{"formula": "monoclinic CsBiGeS₄", "sg": "P2₁/c, monoclinic", "case": "based on the r²SCAN-rVV10 crystal structure", "xc": "r2SCANh", "calculated band gap [eV]": 2.64, "experiment": "CsBiGeS4 (monoclinic): band gap 2.28 eV"}
{"formula": "rock-salt ThC", "sg": "Fm-3m", "xc": "LDA", "energy of formation [eV/atom]": -0.24, "experiment": "formation enthalpy -123.8 kJ/mol, or -0.6418 eV/atom (298 K, standard enthalpy of formation)"}
{"formula": "1T-chromium ditelluride", "xc": "rVV10", "longitudinal speed of sound [km/s]": 3.11, "transverse speed of sound [km/s]": 1.61, "Debye temperature [K]": 176}
{"formula": "Co2MnGe", "sg": "Fm-3m", "xc": "r2SCAN+rVV10", "cohesive energy [eV per atom]": 4.67}
{"formula": "rhombohedral Li₃Al₂", "sg": "R-3m, rhombohedral", "xc": "BEEF-vdW", "energy of formation [eV/atom]": -0.18}
{"formula": "ThSi2-type BaGe2", "sg": "I41/amd", "xc": "r²SCAN", "volume [Å³/atom]": 28.2, "experiment": "volume 27.76 Å³/atom (diffraction)"}
{"formula": "monoclinic protonated trititanate", "sg": "C2/m, monoclinic", "xc": "r2SCAN+rVV10", "lattice constant a [Å]": 15.793, "lattice constant b [Å]": 3.724, "lattice constant c [Å]": 9.412, "cell angle β [degrees]": 98.29}
{"formula": "Ruddlesden-Popper Ba₂ZrS₄", "xc": "r2SCANh", "volume [Å³/atom]": 27.9}